When a 2D slab of monoclinic ordered HfSnS1.5Se2.5 (Cm) (1 monolayer) is calculated with PBE+D3(BJ), the mean electron mass is 0.59 electron masses. We ran GGA-PBEsol on a (001) film of TiCu2 (about 9 Å thick (on the ordered crystal's own axes), with Co for the outermost Cu) and found that its density of states within about 0.2 eV of the Fermi level is 0.979 states/eV per atom, its spin polarisation near the Fermi level is -27.68 % and its largest spin moment on one atom is 0.631 μB. When Hf substituting for Ti (next to 4 Li and 8 Ti) in Ti2AgLi (P4mm) (25% Hf) is calculated with DFT-LDA, the density of states within about 0.4 eV of the Fermi level is 0.617 states/eV per atom. When rhombohedral SnSb2Se2Te2 (R-3m) is calculated with r2SCAN meta-GGA, the lattice constant a is 4.258 Å and the lattice constant c is 38.30 Å. We ran GGA-PBEsol on the (11-20) facet of hexagonal CaMgSi (calcium magnesium silicide) (P-6m2) (film thickness 4.6 Å) and found that its work function is 3.28 eV. We ran PBE+D3(BJ) on a sheet of In2SeS (R3m) (2 layers) (remark: doubtful) and found that its electron affinity is 4.86 eV. We ran GGA-PBE on Fe3Pt3Pd2Ni4 (Pmm2) and found that its lattice constant a is 3.759 Å, its lattice constant b is 3.782 Å and its lattice constant c is 11.19 Å. When wurtzite GaP (P63mc) is calculated with GGA-PBE, the lattice constant a is 3.882 Å, the lattice constant c is 6.395 Å, the density is 4.008 g/cm³, the mean distance to the nearest neighbour is 2.381 Å and the shortest distance between two atoms is 2.381 Å. As measured, GaP (P63mc) has a = 3.839, c = 6.34 Å (nanostructure, powder X-ray diffraction). As measured, GaP (zincblende, F-43m) has a density of 4.13 g/cm³ (300 K).